DFT results

With GGA-PBEsol, we obtain for TiMoTe4 (#123) a net magnetic moment of 0.39 μB/atom.
With DFT-LDA, we obtain for GeSi2 (#164) ((0001) in-plane biaxial strain of -2%) (remark: without LO-TO splitting) a highest zone-center phonon frequency of 514 cm-1.
Calculations on AgPtMnGe (#216) (at the lattice parameters of MnCoAgGe) with DFT-LDA yield a net magnetic moment of 0.93 μB/atom.
With r²SCAN, we obtain for CoPdSi4 (#123) a lowest optical phonon at the zone centre (negative if imaginary) of 149.2 cm⁻¹.
With PET-OMat-S (machine-learned potential), we obtain for a 2D form of WNbTe4 (both in-plane lattice constants changed by +3%) (remark: without LO-TO splitting) a highest zone-center phonon frequency of 245 cm-1.
Calculations on Ni3Fe2MnP2 (#5) with GGA-PBE yield a net magnetic moment of 0.85 μB/atom.
With GGA-PBEsol, we obtain for Ca5CdO6 (Cm) (-0.75% uniaxial strain along [100]) (remark: doubtful) a hole mass (harmonic mean over directions) of 2.048 m_e.
Calculations on In3GaBi4 (Pmm2) (-2.4% biaxial strain in the (100) plane) with GGA-PBEsol yield a longest distance from Bi to its first shell of neighbours of 3.825 Å and a strain normal to the (100) plane of 3.099 %.
With r²SCAN, we obtain for Mg3Sb2P4 (#215) a volume of 25.5 Å³/atom.
Calculations on Cu3Ir (#225) with GGA-PBE (remark: without LO-TO splitting) yield a highest zone-center phonon frequency of 212 cm-1.
Calculations on MnCaSO2 (#123) with GGA-PBE yield a density of states within about 0.4 eV of the Fermi level of 0.283 states/eV per atom and a largest spin moment on one atom of 2.550 μB.
With GGA-PBEsol, we obtain for Ca3BN3 (#123) (uniaxial strain ε = +2.25% along [100]) a theoretical smallest direct gap of 0.426 eV.
With GGA-PBE, we obtain for MnLa2Si2 (#55) a formation energy of -0.44 eV/atom.
With DFT-LDA, we obtain for MoSeTe (#160) a hole mass (harmonic mean over directions) of 1.058 m_e.
Calculations on AlTa (#123) (uniaxial strain ε = +2% along [001]) with GGA-PBE yield a volume of 16.9 Å³/atom.
With GGA-PBEsol, we obtain for beta-titanium a volume of 16.5 Å³/atom. In the lab, Ti (Im-3m) shows a volume of 17.68 Å³/atom (298 K, diffraction).
With DFT-LDA, we obtain for titanium monosilicide (#65) a lattice constant a of 3.586 Å, a lattice constant b of 4.087 Å, a lattice constant c of 3.766 Å, a density of 4.569 g/cm³ and a mean distance to the nearest neighbour of 2.600 Å. As measured, TiSi (Pnma) has a density of 4.21 g/cm³ (X-ray).
Calculations on ordered Al0.5In1.5O3 (#146) with mBJ yield a theoretical smallest direct gap of 3.451 eV.
Calculations on KAgBr2 (#123) with PET-MAD-S 1.6 (machine-learned potential) yield a volume of 26.7 Å³/atom.
Calculations on NbYSe2Te2 (#187) (at the lattice parameters of InNbSe2Te2) with LDA+SOC yield a density of states within about 0.2 eV of the Fermi level of 1.110 states/eV per atom.
Calculations on TaTiPb2O6 (#123) (uniaxial strain ε = -0.5% along [100]) with SevenNet-l3i5 (machine-learned potential) yield an energy relative to the unstrained cell of 0.264 meV/atom and a uniaxial stress, positive in tension of -1.295 GPa.
With DFT-LDA, we obtain for copper dialuminide (#63) a density of states within about 0.2 eV of the Fermi level of 0.333 states/eV per atom.
Calculations on TaPbO3 (#221) with r²SCAN yield a volume of 13.3 Å³/atom.
Calculations on dinickel silicide (#225) with r²SCAN yield a density of states within about 0.2 eV of the Fermi level of 0.664 states/eV per atom and a mean Fermi velocity of 4.421 10⁵ m/s.
Calculations on ordered HgSe0.5Te0.5 (#115) with GGA-PBE (remark: doubtful) yield a formation energy of -0.16 eV/atom.
With rSCAN, we obtain for WTeMoO9 (#38) a theoretical band gap of 1.43 eV.
Calculations on GaInAsBi (#156) with PBE+D3 yield a volume of 31.2 Å³/atom.
Calculations on Ti3NbSi4 (#47) with DFT-LDA yield a volume of 14.2 Å³/atom.
Calculations on chalcopyrite silver gallium diselenide (-3.6% (001) biaxial strain, out-of-plane dimension fixed) with CHGNet 0.3.0 (machine-learned potential) yield a lowest optical phonon at the zone centre (negative if imaginary) of -45.88 cm⁻¹.
With HSE, we obtain for BaTiO3 (Amm2) (+1.5% uniaxial strain along [001]) a theoretical band gap of 3.62 eV. As measured, unstrained BaTiO3 (tetragonal, P4mm) has a band gap of 3.3 eV.
Calculations on ordered Hf0.25Zr0.75C (#221) with PW91 yield a formation energy of -0.98 eV/atom.
With rev-vdW-DF2, we obtain for BeSiAs2 (#187) a theoretical band gap of 0.00 eV.